compound	space group	system	experiment	theory	remark	result
Pt2Cu3	C2/m	neutral Cu vacancy (site 2 of 2), 30-atom cell, Cu-rich	-	PET-OMAD-S (machine-learned potential)	-	formation enthalpy 1.43 eV
Ba4O10Sn3	#139	Ta incorporated on the Sn sublattice (site 2 of 2), site fraction 1/6	-	HSE	-	substitution energy E_sub -3.58 eV
Co2GeZn	#123	-	-	r2SCAN+SOC	-	N(E) within ~0.2 eV of E_F 0.567 states/eV per atom
As5AuSr8	#82	neutral native As interstitial, 28-atom supercell, referenced to the pure elements	-	r2SCAN+rVV10	doubtful: it includes the strain energy of another functional's geometry	formation enthalpy -0.13 eV
KTe(11-20) slab	#194	film thickness 13.9 Å	-	r²SCAN	-	computed lowest direct bandgap 1.022 eV
AgPtSc	#129	neutral Sc-on-Ag antisite, 24-atom supercell, referenced to the pure elements	-	GGA-PBEsol	-	formation enthalpy 0.41 eV
Ba2ZrSnO6	Fm-3m	P substituting for O, 1 in 24	-	GGA-PBEsol	-	substitution energy E_sub 7.61 eV
Cd3Se4Zn	#38	-	-	r²SCAN	-	length of lattice vector a 4.241 Å; lattice parameter b 8.516 Å; unit-cell parameter c 12.06 Å
TaNbCSe2	Cm	-	-	HSE06+D3(BJ)	-	computed E_g 0.00 eV
CoFe4(10-10) slab	#164	film thickness 4.2 Å	-	HSE	doubtful: the cells may differ in a second way, such as a distortion that only some of them made, so their differences needn't come from the stated change	E_vac − E_F 4.66 eV
S4Se2TiZr2	#8	-	-	rVV10	-	average volume per atom 23.0 Å^3/atom
Cd4FeOSe4	#82	neutral Cd vacancy, calculated in a cell of 30 atoms	-	r²SCAN	-	N(E) within ~0.4 eV of E_F 0.214 states/eV per atom; degree of spin polarisation around E_F -98.29 %; total spin moment per cell 14 μB; largest single-site spin moment (m_max) 3.714 μB
Cu2Si4TiZr	#99	neutral Si vacancy (next to 4 Si, 2 Ti and 2 Zr), 32-atom supercell, referenced to the pure elements	-	r²SCAN	-	formation enthalpy 2.08 eV
As2Zn(001) slab	#96	film thickness 19.3 Å	bulk As2Zn (monoclinic, P21/c): band gap = 1.05 eV (exciton optical spectroscopy)	SCAN+rVV10	doubtful	computed lowest direct bandgap 1.665 eV
Al4InY5(110) slab	#123	film thickness 7.6 Å	-	HSE	doubtful: it includes the strain energy of another functional's geometry	specific surface energy 1.16 J/m2
AlNbO4(010) slab	#15	film thickness 10.1 Å	-	HSEsol	-	computed E_g 4.44 eV